First-principles data

We ran HISS on RbSnInBr4Cl2 (C2) and found that its volume is 37.5 A^3/atom.

We ran TM on Hf₂SiB₆ (P6/mmm) and found that its volume is 9.5 A^3/atom.

When A15 Nb₃Rh (+0.5% axial strain in the [110] direction) is calculated with r²SCAN, the volume is 17.1 A^3/atom. As measured, unstrained Nb3Rh (Pm-3n) has a volume of 16.73 Å³/atom (diffraction).

We ran GGA-PBEsol on KHgBiBr₃Cl₃ (P1) (remark: doubtful: it relaxed to a cell whose proportions differ from the given one's by over 8%) and found that its volume is 33.8 A^3/atom.

We ran GGA-PBEsol on CaCu₂Ga₃ (P6/mmm) and found that its volume is 16.4 A^3/atom.

We ran r2SCAN+SOC on MgNbN2 (R-3m) and found that its volume is 10.4 A^3/atom.

When Bi₂InSbSe₆ (Pm) is calculated with GGA-PBEsol, the volume is 28.5 A^3/atom.

We ran HISS on TaNiSi (F4̄3m) and found that its volume is 14.6 A^3/atom.